DFT results

Al1 B2 N3 (space group P-6m2) / PBE+D3(BJ) / volume: 10.7 Å³/atom
aluminium / DFT-LDA / volume: 15.8 Å³/atom; vs expt.: volume 16.41 Å³/atom (diffraction)